Computed values

crystal & symmetry & case & functional & result & measured \\
\hline
MgZn3S4 & P3m1 & neutral Mg vacancy, 32-atom cell, from the pure elements & PBEsol & defect formation energy 5.5 eV & - \\
beta-HGaO2 & Pmn21 & - & PBE & energy of formation -1.5 eV per atom & HGaO2 (Pnma): formation enthalpy = -705.1 kJ/mol (powder, from solubility measurements and heat-capacity entropy) \\
MoRuN2 & P63/mmc & - & PET-OMAD-S (machine-learned potential) & energy of formation -0.1 eV per atom & - \\
ordered Ga$_{0.5}$In$_{0.5}$N & R$\bar{3}$m, rhombohedral & - & PET-MAD-S 1.6+D3(BJ) (machine-learned potential) & energy of formation -0.1 eV per atom & - \\